DFT results

Calculations on TaAg (C2/m, #12) with HSE yield a density of states within about 0.4 eV of the Fermi level of 0.690 states/eV per atom and a highest zone-centre vibration of the computed cell of 179.1 cm⁻¹.
Experiment gives VAu4 (I4/m) an ordered moment of 1 μB (for V, pulsed-field magnetization). Calculations on VAu4 (C2/m) with WC yield a density of states within about 0.4 eV of the Fermi level of 0.753 states/eV per atom and a largest spin moment on one atom of 2.007 μB.
With optB86b-vdW, we obtain for Ag2PbSTe2 (Cmc21, #36) a density of states within about 0.4 eV of the Fermi level of 0.573 states/eV per atom.
Calculations on Co5PtNi2 (I4/mmm) with r²SCAN yield a density of states within about 0.4 eV of the Fermi level of 0.864 states/eV per atom, a spin polarisation near the Fermi level of -68.54 %, a highest zone-centre vibration of the computed cell of 288.9 cm⁻¹, a largest spin moment on one atom of 2.017 μB and an energy of mixing from Co3Ni and Pt3Ni in the Pm-3m structure of -4.59 meV/atom.
Calculations on ZrNb2Pd3Zn6 (Imm2, #44) with HSE yield a density of states within about 0.4 eV of the Fermi level of 0.287 states/eV per atom.
With AM05, we obtain for YAg4Zn2 (I4/mmm, #139) a density of states within about 0.4 eV of the Fermi level of 0.432 states/eV per atom.
With TASK, we obtain for WSnSSe3 (Pmn21, #31) a density of states within about 0.4 eV of the Fermi level of 0.310 states/eV per atom.
Calculations on Au3CuAg2 (C2/m) with GGA-PBEsol yield a density of states within about 0.4 eV of the Fermi level of 0.262 states/eV per atom, a shear modulus (Hill average) of 33.27 GPa, a Young's modulus (Hill average) of 93.11 GPa, a highest zone-centre vibration of the computed cell of 179.4 cm⁻¹, an energy of mixing from AuCu and AuAg in the P4/mmm structure of 28.73 meV/atom and a Poisson's ratio (Hill average) of 0.399.